BaLa$_{2}$Ag in P4mm was studied in AM05, where its calculated band gap equals 0.00 eV. H$_{2}$SeCl in P1 (at 4 GPa) was studied in HSE06+D3(BJ), where its calculated band gap equals 3.60 eV. Within DSH, SnSiO4 in I-4 (at 5 GPa) is found to have a calculated band gap of 6.76 eV. LaIn2BiTe4 in P2/m (+3.6% biaxial strain in the (001) plane, other dimensions held) was studied in HISS, where its calculated band gap equals 0.28 eV. ordered BaSi$_{0.5}$Ge$_{0.5}$O$_{3}$ in P2$_{1}$ was studied in DD-PBE0, where its calculated band gap equals 7.32 eV. NaLi2AgSr2S4 in Cm was studied in HISS+SOC, where its calculated band gap equals 3.86 eV. Within r2SCAN+D3(BJ), SeO2 in Pmc21 (+3% uniaxial strain along [010]) is found to have a calculated band gap of 4.20 eV. ordered Ba$_{0.5}$Sr$_{0.5}$ZnO$_{2}$ in Pmn2$_{1}$ was studied in DFT-r2SCAN, where its calculated band gap equals 2.76 eV. BaRhZn$_{2}$ in R$\bar{3}$m was studied in WC, where its calculated band gap equals 0.00 eV. Within PBEsol+D3(BJ), AuHg$_{2}$BSe$_{2}$S$_{2}$ in Pmn2$_{1}$ is found to have a calculated band gap of 0.42 eV. GaAlO$_{3}$ in R3m (at 1.5 GPa) was studied in PBEsol+D3, where its calculated band gap equals 2.46 eV. In experiments on GaAlO3 (alloy, R-3c), the band gap is 6.45 eV (film, XPS energy-loss onset). ordered CdTe$_{0.75}$S$_{0.25}$ in P$\bar{4}$3m was studied in DFT-HSE06, where its calculated band gap equals 1.43 eV. Within DFT (LDA), CdBe$_{2}$S$_{2}$Se in Imm2 (-1.6% uniaxial strain along [100]) is found to have a calculated band gap of 1.50 eV. Within DFT-HSE06, W$_{4}$TaN$_{5}$ in P$\bar{6}$m2 is found to have a calculated band gap of 0.00 eV. Within GW (G0W0@HSE06), AuAlSe$_{2}$ in I$\bar{4}$2d (on the lattice of AgAlSe2) is found to have a calculated band gap of 1.34 eV. YIn$_{2}$Al in P4/mmm was studied in DFT-HSE06, where its calculated band gap equals 0.00 eV. Within sX-LDA, Ag4Cd2Si2SeS7 in Pm is found to have a calculated band gap of 1.65 eV. MgZr$_{2}$Ta in Cmmm was studied in optB88-vdW, where its calculated band gap equals 0.00 eV. Within r2SCAN+rVV10, YAlO3 in Pnma is found to have a calculated band gap of 6.24 eV. CoAl$_{2}$ in P4/mmm was studied in PBEsol+DMFT, where its calculated band gap equals 0.00 eV. In$_{3}$Se in R$\bar{3}$m was studied in DFT-r2SCAN, where its calculated band gap equals 0.00 eV. Within r2SCANh, ordered GaP$_{0.5}$As$_{0.25}$Sb$_{0.25}$ in P3m1 is found to have a calculated band gap of 0.37 eV. RhPtNiAl$_{3}$ in P3m1 (-3% biaxial strain in the (0001) plane) was studied in HISS, where its calculated band gap equals 0.00 eV. Within DD-r2SCANH, indium sulfide in I4$_{1}$md is found to have a calculated band gap of 3.71 eV. As measured, In2S3 (I41/amd) has a band gap of 2.1 eV. Within DFT-HSE06, RbK₂ReO₄ in #82 is found to have a calculated band gap of 3.42 eV. Within DFT-HSE06, ordered Sn$_{0.25}$Si$_{0.75}$ in P3m1 is found to have a calculated band gap of 0.50 eV. CuSiSO2 in Pmc21 (at 4 GPa) was studied in HSE06+D3(BJ) (remark: doubtful: it relaxed to a cell whose proportions differ from the given one's by over 8%), where its calculated band gap equals 0.70 eV. CuAl$_{4}$GaO$_{8}$ in R3m was studied in AM05, where its calculated band gap equals 0.45 eV. Within HISS, Ag$_{2}$CuAl in P2/m is found to have a calculated band gap of 0.00 eV. B$_{5}$N$_{2}$P$_{2}$As in I$\bar{4}$m2 (at 7.5 GPa) was studied in DFT-HSE06, where its calculated band gap equals 1.02 eV. Within B3LYP, CdZn3O4 in P-4m2 is found to have a calculated band gap of 2.18 eV. In experiments on CdZn3O4 (alloy, P63mc), the band gap is 2.46 eV (film, near-band-edge luminescence). Within DFT-HSE06, CaC2-type barium peroxide (+1.5% shear strain between [001] and [110]) is found to have a calculated band gap of 3.80 eV.